K2Na2VMo3O12 [P4mm] by r2SCAN => atomic volume 11.5 Å³/atom
MgZrAs2Se6 [P-1] by r²SCAN+rVV10 => atomic volume 24.1 Å³/atom
PmUSn3 [Pmma] by r2SCAN => atomic volume 27.7 Å³/atom
Ru2Cu3 [P-3m1] by r2SCAN => atomic volume 12.5 Å³/atom
Ba4Y2Ti4O15 [R3] by r2SCAN => atomic volume 13.3 Å³/atom
Lu2MoFe3 [R-3m] by PBEsol => atomic volume 15.3 Å³/atom
Pt2CrTiO6 [Cmmm] by r²SCAN+U => atomic volume 11.2 Å³/atom
InIrO [P-3], no spin by r2SCAN => atomic volume 14.4 Å³/atom
Bi2Po2Te [R3m] by r²SCAN+rVV10 => atomic volume 36.2 Å³/atom
Ni2TeS2 [Pmn2_1] by r²SCAN+rVV10 => atomic volume 19.6 Å³/atom
CuTi2SbO6 [P1] by r²SCAN+rVV10 => atomic volume 11.3 Å³/atom
Ni2O(SO4)2·9H2O [P1] by HSE06+D3 => atomic volume 8.5 Å³/atom
YSc4N5 [C2/m] by r2SCAN => atomic volume 12.1 Å³/atom
Ni3GeO5 [P-1] by r²SCAN+U => atomic volume 9.8 Å³/atom
MnCoAs [F-43m] by r²SCANh => atomic volume 15.7 Å³/atom
HoVO3 [Pnma] by r²SCAN+U => atomic volume 11.1 Å³/atom; vs expt.: volume = 11.35 Å³/atom (diffraction)
AlSn3Sb3 [P3m1] by r²SCAN+rVV10 => atomic volume 29.1 Å³/atom
YPd4Ga3 [P6_3/mmc] by r2SCAN => atomic volume 16.5 Å³/atom
HfTi2O6 [P2_1/c] by r²SCAN+rVV10 => atomic volume 11.4 Å³/atom
Nb7Mn4Pd2 [C2/m] by r2SCAN => atomic volume 16.2 Å³/atom
BaIrO4 [Pm] by r2SCAN => atomic volume 14.6 Å³/atom
Er2Al3N5 [Cmc2_1] by r2SCAN => atomic volume 12.7 Å³/atom
CoNiCu [P-3m1] by PBEsol => atomic volume 10.7 Å³/atom
PaOs3B [Pm-3m] by r2SCAN => atomic volume 14.9 Å³/atom
CrNb2N3 [P-62m] by r2SCAN => atomic volume 10.9 Å³/atom
BiZn2RhO5 [Cm] by r²SCAN+rVV10 => atomic volume 12.0 Å³/atom
AlSi2C2N [P63mc] by r2SCAN => atomic volume 10.4 Å³/atom
Ti7FeC6N2 [Fm-3m] by r2SCAN => atomic volume 9.7 Å³/atom
beta-zirconium(IV) molybdate by r2SCAN => atomic volume 13.1 Å³/atom; vs expt.: volume = 13.00 Å³/atom (diffraction)
Hf2TiN4 [P2_1/c] by r2SCAN => atomic volume 11.1 Å³/atom
BaCrHfO6 [Pc] by r2SCAN => atomic volume 14.0 Å³/atom
La3Rh2Sb3 [R-3m] by r2SCAN => atomic volume 27.6 Å³/atom